Computed values

In9B (C2/m) was studied in r2SCAN, where its calculated energy band gap equals 0.0 eV.
Li4ZrO3(O2) (No. 12) (start: r²SCAN) was studied in GW (G0W0@r2SCAN), where its calculated energy band gap equals 6.1 eV.
Zn2TcO4 (No. 20) was studied in r2SCAN, where its calculated energy band gap equals 1.7 eV.
orthorhombic terbium orthochromite was studied in HSE06 (remark: 4f levels left out), where its calculated energy band gap equals 4.4 eV. Measurements on it find an optical gap of 3.27 eV (from a Tauc plot for a direct gap, at an unstated temperature, by diffuse reflectance, on a powder).
Within r2SCANh, Hf2Sn4Nb2O13 (No. 1) is found to have a calculated energy band gap of 2.2 eV.
Ba2Ta4Se3S5 (No. 6) was studied in r2SCAN+rVV10, where its calculated energy band gap equals 0.0 eV.
Within r2SCAN, Ca2PtGeP4 (No. 15) is found to have a calculated energy band gap of 0.7 eV.
Within r2SCAN, ScGeNbO6 (No. 15) is found to have a calculated energy band gap of 2.4 eV.
CsLi3Ti2F12 (No. 149) (start: r²SCAN) was studied in GW (G0W0@r2SCAN), where its calculated energy band gap equals 10.2 eV.
Ge2TaO6 (No. 5) was studied in r2SCAN, where its calculated energy band gap equals 2.8 eV.
Within HSE06, sodium metastannate (No. 15) is found to have a calculated energy band gap of 4.4 eV. Experimentally, it has a band gap of 4.2 eV (powder, diffuse reflectance at room temperature).
Within r2SCAN, La13Gd3O23 (P3m1) is found to have a calculated energy band gap of 0.8 eV.
Within HSE06, SrCrO2 (No. 63) is found to have a calculated energy band gap of 3.0 eV.
Within HSE06, RbLi(NO3)2 (P-421m) is found to have a calculated energy band gap of 5.4 eV.
Within r2SCAN, cubic trizinc dinitride (no spin) is found to have a calculated energy band gap of 0.1 eV. In the lab, Zn3N2 (Ia-3) shows an optical gap of 1.28 eV (film, optical transmission).
Mg7Zn2Fe21O39N (Cm) was studied in HSE06, where its calculated energy band gap equals 2.1 eV.
Within r2SCAN, Sr2Y2Se5 (No. 12) is found to have a calculated energy band gap of 2.2 eV.
Within HSE06, famatinite Cu3SbS4 (I-42m) is found to have a calculated energy band gap of 0.4 eV. Experimentally, it has a band gap of 0.74 eV (famatinite, 298 K).
Within r2SCAN+U, BaSr2Cu3O6 (No. 191) is found to have a calculated energy band gap of 0.5 eV.
CaIrO4 (No. 13) was studied in HSE06, where its calculated energy band gap equals 2.1 eV.
Within HSE06, La2MgGeO6 (No. 2) is found to have a calculated energy band gap of 5.2 eV.
Ti2ON2 (No. 15) was studied in HSE06, where its calculated energy band gap equals 2.1 eV.
Within HSE06, VSiO3 (No. 148) is found to have a calculated energy band gap of 4.7 eV.
Within r2SCAN, FeCoB (No. 69) is found to have a calculated energy band gap of 0.0 eV.